## TiCu (Pmma)
DFT-PBEsol results
volume per atom: 14 Å^3/atom
lab value: TiCu (P4/mmm): volume 14.08 Å³/atom (diffraction)

## K2NaRhF6 (Fm-3m)
optB88-vdW results
volume per atom: 15 Å^3/atom
lab value: volume 14.62 Å³/atom (diffraction)

## 3R-calcium disilicide
AM05 results
volume per atom: 22 Å^3/atom
lab value: CaSi2 (P-3m1): volume 22.25 Å³/atom (diffraction)

## D022 hafnium trialuminide (I4/mmm)
RPBE results
volume per atom: 18 Å^3/atom